Simulation summary

Formula  Space group  System  Method  Remark  Result  experimental value
Na2SiSeO6  R3, no. 146  -  r2SCAN+D4  -  lowest zone-center optical phonon frequency (negative if imaginary) 209.5 1/cm; ⟨ε∞⟩ 3.049; directionally averaged long-wavelength refractive index 1.746; birefringence (ne − no) -0.202  -
HfRh3B  Pm-3m, no. 221  -  DFT-r2SCAN  -  average volume per atom 14 Å³/atom  -
HfZrVN2  R3m, no. 160  -  DFT-r2SCAN  -  ρ 9.169 g/cc; mean nearest-neighbour (NN) spacing 2.171 Å; unit-cell parameter a 3.136 Å; c 22.24 Å; mean distance between the vanadium site and the 3 closest atoms 2.072 Å  -
Sc2TiN3  Immm, no. 71  -  r2SCAN+SOC  -  DOS within ~0.2 eV of EF 0.238 states/eV per atom  -
K3LuBi2O8  P-3m1  -  r2SCAN+D3(BJ)-ATM  -  formation energy -1.7 eV atom⁻¹  -
SrAuBi  P-6m2  -  DFT-r2SCAN  -  DOS within ~0.2 eV of EF 0.220 states/eV per atom; average electron speed at the Fermi level 3.950 10⁵ m/s  -
full-Heusler ScCo2Sn  -  -  DFT-HSE06  doubtful; without LO-TO splitting  top zone-centre optical mode 260 1/cm  -
SnPbInI7  Cm, no. 8  -  DFT-HSE06  -  computed bandgap energy 2.1 eV  -
Nb4Mo  I4/m, no. 87  -  DFT-PBEsol  -  average volume per atom 17 Å³/atom  -
copper gallium selenide  P3m1, no. 156  -  HSEsol  -  lowest zone-center optical phonon frequency (negative if imaginary) 46.09 1/cm  -
Ru5Pt3  Amm2, no. 38  -  HSEsol  -  DOS within ~0.2 eV of EF 0.893 states/eV per atom  -
Ge2Sn3  R3m, no. 160  -  LC-ωPBE  -  average volume per atom 28 Å³/atom  -
Cs2ScInBr6  R-3, no. 148  -  DFT-r2SCAN  doubtful  electron effective mass 1.28 m_e  -
Ta2VN3  P-62c, no. 190  -  PET-OMat-S (machine-learned potential)  -  lowest zone-center optical phonon frequency (negative if imaginary) 152.6 1/cm  -
PtZnGa  P-62m, no. 189  -  DFT-r2SCAN  -  formation energy -0.5 eV atom⁻¹  -
AuCu3  P6_3/mmc, no. 194  -  MACE-MPA-0 (machine-learned potential)  -  average volume per atom 14 Å³/atom  AuCu3 (Pm-3m): volume = 13.08 Å³/atom (diffraction)
Pt3Ag  C2/m, no. 12  -  DFT-r2SCAN  -  average volume per atom 16 Å³/atom  Pt3Ag (Pm-3m): volume = 14.83 Å³/atom (diffraction)
Nb2Co5Rh  I4/mmm, no. 139  -  DFT-PBEsol  -  average volume per atom 12 Å³/atom  -
AlGaS3  Cc, no. 9  -  WC  -  electron effective mass 0.28 m_e  -
Ta3Sn  Pm-3n  -0.5% uniaxial strain along [111]  PET-OMAD-S (machine-learned potential)  -  average volume per atom 18 Å³/atom  unstrained Ta3Sn (Pm-3n): volume = 18.36 Å³/atom (diffraction)
CaAgIn5  P4/mmm, no. 123  -  optPBE-vdW  -  average volume per atom 26 Å³/atom  -
KTlH2F4  I422, no. 97  -  MS1  -  formation energy -1.9 eV atom⁻¹  -
CaPd2AgZn2  P-3m1  -  SevenNet-l3i5 (machine-learned potential)  -  formation energy -0.5 eV atom⁻¹  -
In4PAsSb2  Pmm2  at 3 GPa  PET-OMat-S (machine-learned potential)  without LO-TO splitting  top zone-centre optical mode 287 1/cm  -
VSi2  Fddd  on the lattice of TiSi2  DFT-r2SCAN  -  DOS within ~0.2 eV of EF 0.520 states/eV per atom  -
H2InCl5  P1, no. 1  -  r2SCAN+D3(BJ)  -  formation energy -0.9 eV atom⁻¹  -
O3-type sodium cobalt oxide  -  ε_biax = -2% in the (0001) plane  DFT-PBEsol  -  lowest zone-center optical phonon frequency (negative if imaginary) 200.4 1/cm; directionally averaged lattice thermal conductivity κL at 300 K 39.96 W m⁻¹ K⁻¹; basal-plane (⊥ c) lattice thermal conductivity at T = 300 K 52.72 W m⁻¹ K⁻¹; lattice thermal conductivity in the c direction at 300 K 14.44 W m⁻¹ K⁻¹; average lattice thermal conductivity of the isotopically pure crystal at 300 K 39.98 W m⁻¹ K⁻¹  unstrained NaCoO2 (R-3m): thermal conductivity = 37 W/(m K) (in the basal plane, 300 K)
BaPtGa  P63/mmc  -  SevenNet-l3i5 (machine-learned potential)  -  average volume per atom 28 Å³/atom  -
Cu3In  Pm-3m, no. 221  lattice parameters set to Ag3In values  DFT-PBEsol  without LO-TO splitting  top zone-centre optical mode 98 1/cm  -
Ga3AlN2P2  Cm  +1.5% uniaxial strain along [010]  PET-OMat-S+D3(BJ) (machine-learned potential)  -  average volume per atom 15 Å³/atom  -
ZrSi2Ge  I4/mmm, no. 139  lattice parameters set to ZrGa2Ge values  DFT-HSE06  -  DOS within ~0.2 eV of EF 0.470 states/eV per atom; average electron speed at the Fermi level 6.165 10⁵ m/s  -
Sn5GeSi4C2  Cm, no. 8  ε_biax = +1% in the (001) plane  DFT-HSE06  -  computed bandgap energy 0.0 eV  -